Simulation summary

crystal, symmetry, system, measured, theory, remark, result
tetragonal lanthanum aluminum germanide LaAlGe, "P4/nmm, no. 129", -, "LaAlGe (body-centred tetragonal, LaPtSi type, I41md): band gap = 0 eV (metallic, no gap)", DFT-r2SCAN, -, calculated bandgap 0.00 eV
tetragonal B₂AsN, "P-4m2, no. 115", -, -, SCAN, doubtful: the gap is so narrow that the bands may be crossed or inverted, calculated bandgap 0.13 eV
alpha-CaF₂, -, under 4 GPa, "CaF2 (fluorite, Fm-3m) at ambient pressure: thermal conductivity = 9.5 W/(m K) (298 K, natural)", DFT-PBEsol, -, lowest ω_opt(Γ) (< 0 if imaginary) 282.2 cm-1; mean phonon thermal conductivity κph at a temperature of 300 K 13.61 W/m-K; mean κ_lat of the monoisotopic crystal at T = 300 K 13.70 W/m-K
B2 OsAl, -, -, "a = 3 Å (CsCl type, 298 K), density = 13.288 g/cm³ (X-ray)", DFT-PBEsol, -, unit-cell parameter a 2.995 Å; mass density 13.43 g cm⁻³; ⟨dNN⟩ 2.594 Å; avg. distance from Os to its 8 NNs 2.594 Å